Task: estimate the DFT (r2SCAN) result for ScCu<sub>2</sub> (#139).
Answer: formation enthalpy -0.24 eV/atom

Q: What does DFT (r2SCAN) give for TiW3 (Immm)?
A: The formation enthalpy is -0.06 eV/atom.

Q: What does r2SCAN+rVV10 give for NaSbI4 (C2/m)?
A: The formation enthalpy is -0.71 eV/atom.

Q: What does r2SCAN+rVV10 give for La<sub>2</sub>NiGa (#38)?
A: The formation enthalpy is -0.43 eV/atom.

Q: What does r2SCAN+rVV10 give for Sc<sub>7</sub>Rh<sub>2</sub>Se<sub>2</sub> (#44)?
A: The formation enthalpy is -1.09 eV/atom.

Task: estimate the DFT (r2SCAN) result for PdAu<sub>3</sub> (#139).
Answer: formation enthalpy -0.09 eV/atom
As measured, PdAu3 (alloy, Fm-3m) has a formation enthalpy of -32 kJ/mol (298 K, direct reaction calorimetry).

Q: What does DFT (r2SCAN) give for Li2PdCl4 (Cmce)?
A: The formation enthalpy is -1.46 eV/atom.

Q: What does r2SCAN+rVV10 give for AgIn2SbTe2 (I-4m2)?
A: The formation enthalpy is -0.28 eV/atom.

Task: estimate the DFT (r2SCAN) result for As (#221) (non-spin-polarized).
Answer: formation enthalpy 0.16 eV/atom
As measured, As (γ, yellow, cubic) has a formation enthalpy of 3.5 kcal/mol (298 K, relative to gray alpha As).

Q: What does DFT (r2SCAN) give for Y<sub>12</sub>Cu<sub>5</sub>Bi (#71)?
A: The formation enthalpy is -0.24 eV/atom.

Task: estimate the DFT (r2SCAN) result for Fe<sub>2</sub>Be (#140).
Answer: formation enthalpy -0.06 eV/atom

Task: estimate the r2SCAN+U result for La<sub>2</sub>MnTiO<sub>6</sub> (#14).
Answer: formation enthalpy -3.39 eV/atom